Calculated properties

Q: What does r2SCAN meta-GGA give for Tl$_2$Ru$_2$O$_7$ [Fd$\bar{3}$m] (remark: the magnetic order is undecided)?
A: The maximum magnetic moment on an individual atom is 1.11 μB and the magnetic polarization J is 0.00 T.

Q: What does r2SCAN+U give for TiV$_2$O$_6$ [P4$_2$/m]?
A: The maximum magnetic moment on an individual atom is 0.79 μB, the magnetic polarization J is 0.26 T and the energy advantage of parallel spin alignment over the best alternative arrangement is 2 meV per magnetic atom.

Q: What does r2SCAN+U give for CsVO$_2$ [I$\bar{4}$2d]?
A: The maximum magnetic moment on an individual atom is 1.37 μB, the magnetic polarization J is 0.00 T and the energy advantage of parallel spin alignment over the best alternative arrangement is -2 meV per magnetic atom.

Q: What does r2SCAN+rVV10 give for Nb$_2$O$_3$F$_3$ [P$\bar{3}$m1]?
A: The maximum magnetic moment on an individual atom is 0.16 μB, the magnetic polarization J is 0.05 T, the magnitude of the spin polarization at the Fermi level is 2 % and the energy advantage of parallel spin alignment over the best alternative arrangement is 4 meV per magnetic atom.

Task: estimate the r2SCAN meta-GGA result for Ti$_3$O$_5$ [Cmcm].
Answer: maximum magnetic moment on an individual atom 0.52 μB, magnetic polarization J 0.25 T, magnitude of the spin polarization at the Fermi level 100 % and energy advantage of parallel spin alignment over the best alternative arrangement 5 meV per magnetic atom

Task: estimate the r2SCAN+rVV10 result for WIrGe$_3$ [P$\bar{4}$c2] (remark: the magnetic order is undecided).
Answer: maximum magnetic moment on an individual atom 0.43 μB, magnetic polarization J 0.09 T, magnitude of the spin polarization at the Fermi level 17 % and energy advantage of parallel spin alignment over the best alternative arrangement 1 meV per magnetic atom

Q: What does r2SCAN meta-GGA give for ZnMnO$_3$ [R3c]?
A: The maximum magnetic moment on an individual atom is 2.47 μB, the magnetic polarization J is 0.00 T and the energy advantage of parallel spin alignment over the best alternative arrangement is -5 meV per magnetic atom.

Q: What does r2SCAN meta-GGA give for CuMn3Se4 [P-43m] (remark: the magnetic order is undecided)?
A: The maximum magnetic moment on an individual atom is 4.24 μB, the magnetic polarization J is 0.86 T, the magnitude of the spin polarization at the Fermi level is 100 % and the energy advantage of parallel spin alignment over the best alternative arrangement is 0.0 meV per magnetic atom.

Experiment gives CuO (C2/c) an ordered moment of 0.65 μB (for Cu).
Task: estimate the r2SCAN+U result for CuO [I4$_1$/acd].
Answer: maximum magnetic moment on an individual atom 0.64 μB, magnetic polarization J 0.00 T and energy advantage of parallel spin alignment over the best alternative arrangement -73 meV per magnetic atom

Q: What does r2SCAN meta-GGA give for Tl$_2$MnTeO$_6$ [P$\bar{3}$1c]?
A: The maximum magnetic moment on an individual atom is 2.50 μB, the magnetic polarization J is 0.00 T and the energy advantage of parallel spin alignment over the best alternative arrangement is -5 meV per magnetic atom.

Q: What does r2SCAN meta-GGA give for Gd$_2$Mn$_2$Ni$_5$Cu$_3$ [Cmc2$_1$]?
A: The maximum magnetic moment on an individual atom is 7.16 μB, the magnetic polarization J is 0.40 T, the magnitude of the spin polarization at the Fermi level is 35 % and the energy advantage of parallel spin alignment over the best alternative arrangement is -91 meV per magnetic atom.

In the lab, CaIrO3 (Cmcm) shows a saturation moment per atom of 0.008 μB (polycrystal, 5 K, SQUID magnetometry).
Q: What does r2SCAN meta-GGA give for CaIrO$_3$ [Pnma]?
A: The maximum magnetic moment on an individual atom is 0.46 μB, the magnetic polarization J is 0.20 T and the magnitude of the spin polarization at the Fermi level is 82 %.

Task: estimate the r2SCAN meta-GGA result for Ni2FeS3 [C2221].
Answer: maximum magnetic moment on an individual atom 3.20 μB, magnetic polarization J 0.00 T and energy advantage of parallel spin alignment over the best alternative arrangement -75.5 meV per magnetic atom

Task: estimate the r2SCAN meta-GGA result for Tb4YN3 [R3m] (remark: 4f moments left out).
Answer: maximum magnetic moment on an individual atom 0.26 μB, magnetic polarization J 0.00 T, magnitude of the spin polarization at the Fermi level 0.00 % and energy advantage of parallel spin alignment over the best alternative arrangement -8 meV per magnetic atom

Q: What does r2SCAN meta-GGA give for Y$_2$Fe$_3$Al [R$\bar{3}$m]?
A: The maximum magnetic moment on an individual atom is 2.59 μB, the magnetic polarization J is 0.00 T, the magnitude of the spin polarization at the Fermi level is 0.00 % and the energy advantage of parallel spin alignment over the best alternative arrangement is -83 meV per magnetic atom.

Experiment gives MnPtGe (P-62c) a saturation moment per atom of 1.1 μB (powder, 1.8 K, SQUID magnetometry).
Q: What does r2SCAN meta-GGA give for MnPtGe [F$\bar{4}$3m]?
A: The maximum magnetic moment on an individual atom is 3.87 μB, the magnetic polarization J is 0.82 T, the magnitude of the spin polarization at the Fermi level is 12 % and the energy advantage of parallel spin alignment over the best alternative arrangement is 34 meV per magnetic atom.